Comparing methods with experiment: volume

C10H8BrN3O2 (P21/m): calculated: PET-OMAD-S+D3(BJ) (machine-learned potential) 10.35 Å³/atom; MACE-MPA-0+D3(BJ) (machine-learned potential) 11.59 Å³/atom; rVV10 10.52 Å³/atom; r2SCAN+D3(BJ) 10.6 Å³/atom | expt.: 11.20 Å³/atom (250 K, diffraction); 11.25 Å³/atom (295 K, diffraction)
Fe2Te4O11 (P21/c): calculated: r2SCAN+U 14.47 Å³/atom | expt.: 14.27 Å³/atom (diffraction)
NaMnSi2O6 (C2/c): calculated: GGA-PBEsol 10.64 Å³/atom; PBE+U 11.07 Å³/atom; GGA-PBE 10.98 Å³/atom; r²SCAN 10.61 Å³/atom; HSE 10.65 Å³/atom | expt.: 10.60 Å³/atom (diffraction)
CH7F5N4Zr (Pnma): calculated: r2SCAN+rVV10 9.8 Å³/atom | expt.: 10.30 Å³/atom (295 K, diffraction); 10.27 Å³/atom (283 K, diffraction)
sternbergite (AgFe2S3) (Cmce): calculated: r²SCAN 20.59 Å³/atom | expt.: 20.36 Å³/atom (diffraction)
K5AuP2 (P63/mmc): calculated: r²SCAN 32.29 Å³/atom; GGA-PBE 33.25 Å³/atom; PET-OMAD-S (machine-learned potential) 31.64 Å³/atom; r2SCAN+rVV10 31.61 Å³/atom; GGA-PBEsol 31.54 Å³/atom | expt.: 32.18 Å³/atom (diffraction)
NaAl5Ti2O12 (Pbam): calculated: r²SCAN 10.15 Å³/atom; r2SCANh 10.07 Å³/atom; HSE 10.12 Å³/atom | expt.: 10.28 Å³/atom (diffraction)
C5H12CuIN2S (P-1): calculated: r2SCAN+rVV10 10.87 Å³/atom | expt.: 11.63 Å³/atom (293 K, diffraction)